{"formula": "Ca2RuNbO6", "sg": "I4/m", "xc": "LDA", "remark": "doubtful: it includes the strain energy of another functional's geometry", "energy of formation [eV/atom]": -2.7}
{"formula": "Pt4S3Se5", "sg": "P3m1", "case": "P3m1 order with 12% unlike pairs", "xc": "PET-OMat-S (machine-learned potential)", "remark": "doubtful: it includes the strain energy of another functional's geometry", "energy of formation [eV/atom]": -0.4}
{"formula": "monoclinic Co6PdNi", "sg": "Pm, monoclinic", "case": "-4.5% biaxial strain in the (001) plane", "xc": "PBEsol", "remark": "doubtful", "energy relative to the unstrained cell [meV/atom]": 81.73}
{"formula": "cubic silver oxide", "xc": "LDA (VWN)", "remark": "doubtful: the gap is so narrow that the bands may be crossed or inverted", "calculated band gap [eV]": 0.1, "expt.": "band gap 1.2 eV"}
{"formula": "cubic lanthanum aluminate", "sg": "Pm-3m, cubic", "xc": "PBE", "volume [Å³/atom]": 11, "expt.": "volume 11.08 Å³/atom (diffraction)"}
{"formula": "tetragonal nickel oxide", "sg": "P4_2/mmc, tetragonal", "xc": "PBEsol", "volume [Å³/atom]": 10, "expt.": "NiO (Fm-3m): volume 9.11 Å³/atom (diffraction)"}
{"formula": "tetragonal Sr2HfSnO6", "sg": "I4/m, tetragonal", "case": "-1.5% biaxial strain in the (001) plane", "xc": "PBEsol", "strain normal to the (001) plane [%]": 0.954}
{"formula": "Bi5SbTe9", "case": "sheet", "xc": "LDA", "mean electron mass [m_e]": 0.09}
{"formula": "trigonal Ir2ZnSi2", "sg": "P-3m1, trigonal", "xc": "PET-MAD-S 1.6 (machine-learned potential)", "energy of formation [eV/atom]": -0.5}
{"formula": "elpasolite CLLC", "case": "on the lattice of Cs2LiYCl6", "xc": "HSE06@PBE", "remark": "doubtful", "calculated smallest direct gap [eV]": 8.367}
{"formula": "hexagonal FeCo2Ni", "sg": "P-6m2, hexagonal", "xc": "PBEsol", "net moment [μB/atom]": 1.6}
{"formula": "trigonal ordered Sn0.25Si0.25Ge0.5", "sg": "P3m1, trigonal", "case": "P3m1 order with 33% unlike pairs", "xc": "PBEsol", "volume [Å³/atom]": 25}